formula, space group, system, theory, result, experimental value
Fe4Cs6O9, No. 5, -, r2SCAN+rVV10, volume 20.4 Å³ per atom, -
Ca2Pd2Cd, Immm, -, r2SCAN meta-GGA, magnetic moment 0.00 μB per atom, -
ZnCl2, R-3m, -, r2SCAN meta-GGA, density 3.40 g/cm³; energy above competing phases 35 meV/atom; cohesive energy 2.70 eV/atom, "ZnCl2 (phase not stated): density 2.91 g/cm³, cohesive energy 2.67 eV per atom"
U4Os7Be6, Im-3m, -, r2SCAN meta-GGA, volume 14.6 Å³ per atom, -
PdNiNa2O4, No. 10, -, r2SCAN+U, formation energy -1.31 eV per atom, -
Be3PdCa2, No. 194, -, r2SCAN meta-GGA, volume 16.8 Å³ per atom, -
Ba4Rb2Si2O9, No. 12, -, r2SCAN meta-GGA, calculated band gap 3.41 eV, -
AuRb, No. 221, -, r2SCAN meta-GGA, volume 34.4 Å³ per atom, "volume 34.41 Å³/atom (293 K, diffraction)"
Cr3C2N, R-3m, -, DFT (PBE), bulk modulus 332 GPa, -
ilmenite-type VMnO3, No. 2, -, r2SCAN+U, calculated least direct gap 1.33 eV, -
orthorhombic PbCsBr3, -, -, HSE06 hybrid DFT, calculated band gap 3.71 eV, -
SrPbLuTaO6, R3, -, r2SCAN meta-GGA, density 8.82 g/cm³; energy above competing phases 13 meV/atom; cohesive energy 6.43 eV/atom, -
Al3NiLa, No. 107, -, r2SCAN meta-GGA, formation energy -0.57 eV per atom, -
Hf2CaO5, No. 9, -, r2SCAN meta-GGA, formation energy -3.62 eV per atom, -
RbCoI4, P-1, -, r2SCAN+U+rVV10, largest atomic moment 2.56 μB; magnetisation 0.00 T, -
Sc2Al7, C2/m, -, DFT (PBE), formation energy -0.28 eV per atom, -
BiTlSe2, No. 160, -, r2SCAN meta-GGA, formation energy -0.49 eV per atom, -
Ce3Si, No. 221, -, r2SCAN meta-GGA, density 7.58 g/cm³; energy above competing phases 15 meV/atom; cohesive energy 4.55 eV/atom; states at Fermi level 1.80 per eV per atom, -
Ni2YbH6, No. 12, -, r2SCAN meta-GGA, volume 7.6 Å³ per atom, -
Np3LiSb5, No. 193, -, r2SCAN+rVV10, volume 25.3 Å³ per atom, -
vacancy-ordered double perovskite PdCs2Br6, -, -, r2SCAN meta-GGA, volume 34.7 Å³ per atom, -
Co3H, No. 182, transition: Curie, "PBE force theorem, Monte Carlo", Curie temperature by the force theorem 1273 K, -
In4Ba5Te4S7, No. 44, -, r2SCAN meta-GGA, magnetic moment 0.00 μB per atom, -
Ag4RbSb2, No. 166, -, r2SCAN meta-GGA, density 6.87 g/cm³; energy above competing phases 3 meV/atom; cohesive energy 2.65 eV/atom; states at Fermi level 0.26 per eV per atom, -